HfP2O6F2 (P-3m1)
functional: rev-vdW-DF2
remark: doubtful
hole conductivity effective mass (directional harmonic mean): 2.194 m_0

CdHg3Zn4Se8 (P3m1), +1.6% biaxial strain in the (10-10) plane
functional: Hartree-Fock
strain energy: 4.173 meV/atom
average in-plane stress (σxx + σyy)/2 (tensile > 0): 1.478 GPa

Mg2AgAlTe4 (I-42m)
functional: BEEF-vdW
remark: without LO-TO splitting
highest Γ-point phonon frequency: 293 cm⁻¹

CuAuLi8 (I41/a, No. 88), (001)-plane biaxial strain: +0.5%
functional: LDA+SOC
volume per atom: 14.6 Å^3/atom

C2H12N12O4 (C2/c, No. 15), under an applied pressure of 4 GPa
functional: r2SCAN+D3(BJ)
volume per atom: 8.0 Å^3/atom
measured: C2H12N12O4 (C2/c) at ambient pressure: volume 9.21 Å³/atom (173 K, diffraction)

Ir2NiRhAl2 (P4mm, No. 99), under an applied pressure of 5 GPa
functional: PBEsol
electronic DOS in a window of about ±0.4 eV centered on the Fermi energy: 0.854 states/eV per atom

RuCo2Si4 (R-3m, No. 166)
functional: r²SCAN
crystallographic density Dx: 6.017 g/cc
average nearest-neighbor distance ⟨dNN⟩: 2.311 angstrom
lattice parameter along the a axis: 3.522 angstrom
c-axis length: 25.54 angstrom
mean distance d_avg of the 8 nearest atoms from the Co site: 2.343 angstrom

TiMnIrPt (Pmmm, No. 47)
functional: PBEsol
volume per atom: 13.8 Å^3/atom

Fr3RbBrCl3 (Amm2, No. 38)
functional: PET-MAD-S 1.6 (machine-learned potential)
lowest zone-center optical phonon frequency (negative if imaginary): 19.41 cm⁻¹

gold trichloride (P21/c, No. 14)
functional: HSE06+D3
volume per atom: 28.5 Å^3/atom
measured: volume 26.81 Å³/atom (diffraction)

Fe3Cu4 (R3), +4.5% biaxial strain in the (10-10) plane, other dimensions held
functional: PBEsol+DMFT
maximum PM-phase persistent d-shell moment: 2.270 Bohr magnetons
largest instantaneous d-shell magnetic moment: 2.592 Bohr magnetons

Ba2InO4 (I4/mmm, No. 139)
functional: HSE06
remark: without LO-TO splitting
highest Γ-point phonon frequency: 598 cm⁻¹

Ca3In2O6 (I4/mmm), on the lattice of Sr3In2O6
functional: HSE06
computed energy gap: 2.12 eV

triiron aluminide (I4/mmm, No. 139), (001)-plane biaxial strain: -3%
functional: PBEsol
computed energy gap: 0.00 eV
measured: unstrained Fe3Al (Fm-3m): band gap 0 eV (metallic, no gap)

TaWSi (P-62m, No. 189)
functional: PBEsol
formation energy per atom: -0.46 eV per atom

CaMg2Hf9P3 (P-3m1, No. 164)
functional: HSE06
electronic DOS in a window of about ±0.4 eV centered on the Fermi energy: 0.485 states/eV per atom

YNi3 (R-3m, No. 166)
functional: WC
remark: doubtful: it includes the strain energy of another functional's geometry
formation energy per atom: -0.42 eV per atom

BaSrIn2Sb2 (P-3m1, No. 164)
functional: PET-MAD-S 1.6 (machine-learned potential)
C44: 26.17 GPa
Voigt-Reuss-Hill Poisson ratio ν_VRH: 0.304
aggregate compressional wave velocity VP: 3.264 km/s
isotropic aggregate VS: 1.731 km/s
θD^el: 176.5 K

Fe4ZnGaN2 (P-6m2, No. 187)
functional: HSE06
remark: doubtful: the cell isn't fully relaxed
computed energy gap: 0.00 eV

VZrS4 (I-4, No. 82)
functional: r²SCAN
net spin moment: 0.17 μB per atom

Ge3C4 (C2/m, No. 12)
functional: PBEsol
volume per atom: 11.2 Å^3/atom

MgCd2HgTe4 (P3m1, No. 156)
functional: r²SCAN
bulk modulus: 40 GPa

CaRuFeP2 (I-4m2, No. 119)
functional: TM
volume per atom: 14.8 Å^3/atom

Ga4Al3N2As5 (R3m, No. 160)
functional: GFN1-xTB (tight binding)
volume per atom: 19.9 Å^3/atom